LaFe12B6 [R-3m] | DFT-r2SCAN | atomic volume: 11 Å^3/atom
EuSe2 [I4/mcm] | DFT-r2SCAN | atomic volume: 26 Å^3/atom
RbAu [Fm-3m] | DFT-PBE | atomic volume: 45 Å^3/atom; vs measured: RbAu (Pm-3m): volume 34.64 Å³/atom (diffraction)
Zr2AlC MAX phase [P63/mmc] | DFT-r2SCAN | atomic volume: 17 Å^3/atom
HgCd2F6 [I4/mmm] | DFT-HSE06 | atomic volume: 14 Å^3/atom
ScW5Pt2 [P4/mmm] | DFT-PBE | atomic volume: 17 Å^3/atom
CsTaSe3 [P6_3mc] | HSEsol | atomic volume: 30 Å^3/atom
RbCuHf2Te5 [Cmcm] | DFT-r2SCAN | atomic volume: 33 Å^3/atom
Sc2TcO5 [Cmcm] | DFT-r2SCAN | atomic volume: 13 Å^3/atom
Mn(OH)3 [P6_3] | r²SCAN+rVV10 | atomic volume: 7 Å^3/atom
CsMnCl4 [R-3] | r²SCAN+U | atomic volume: 30 Å^3/atom
CaYIr3Al [P-6m2] | DFT-r2SCAN | atomic volume: 18 Å^3/atom
MgPtTe [F-43m] | r²SCAN+rVV10 | atomic volume: 21 Å^3/atom
BaAuAs [P6_3/mmc] | DFT-HSE06 | atomic volume: 28 Å^3/atom
Pb2SiO4 [P-42_1m] | DFT-PBE | atomic volume: 17 Å^3/atom; vs measured: Pb2SiO4 (C2): volume 16.01 Å³/atom (diffraction)
RbAlF4 [Cmcm] | r²SCAN+rVV10 | atomic volume: 15 Å^3/atom; vs measured: RbAlF4 (P4/mbm): volume 13.75 Å³/atom (diffraction)
Ba2FeMoO6 [P4/mmm] | DFT-r2SCAN | atomic volume: 13 Å^3/atom; vs measured: Ba2FeMoO6 (Fm-3m): volume 13.13 Å³/atom (diffraction)
LuAu3Te3 [R-3c] | r²SCAN+rVV10 | atomic volume: 27 Å^3/atom
(H3O)LiSO4 [R3] | r²SCAN+rVV10 | atomic volume: 10 Å^3/atom
Na2Cd2O3 [I41md] | DFT-PBE | atomic volume: 16 Å^3/atom
KAsF6 [P-31c] | DFT-HSE06 | atomic volume: 18 Å^3/atom; vs measured: KAsF6 (R-3): volume 14.17 Å³/atom (291 K, diffraction)
CuReO4 [P6_3] | DFT-r2SCAN | atomic volume: 24 Å^3/atom
Cs2Li2Al3Cl13 [P1] | r²SCAN+rVV10 | atomic volume: 27 Å^3/atom
Sr2La2MoO8 [P-1] | DFT-r2SCAN | atomic volume: 14 Å^3/atom
Na2BiSb [P4/mmm] | r²SCAN+rVV10 | atomic volume: 26 Å^3/atom
rhombohedral AsI3 [R-3] | r²SCAN+D4 | atomic volume: 40 Å^3/atom; vs measured: volume 40.19 Å³/atom (diffraction)
Li5Ni3O8 [P-1] | DFT-r2SCAN | atomic volume: 8 Å^3/atom
Pb2LuTaO6 [R3] | DFT-r2SCAN | atomic volume: 14 Å^3/atom
Tl2Cu2SnSe4 [P4_2/mcm] | r²SCAN+rVV10 | atomic volume: 25 Å^3/atom
LiBO2 [P2_1/c] | DFT-r2SCAN | atomic volume: 9 Å^3/atom; vs measured: volume 9.26 Å³/atom (diffraction)
Bi2O3 [Cmc2_1] | r²SCAN+rVV10 | atomic volume: 18 Å^3/atom; vs measured: Bi2O3 (P-421c): volume 16.88 Å³/atom (diffraction)
KTlPb2S3 [Pm] | r²SCAN+rVV10 | atomic volume: 29 Å^3/atom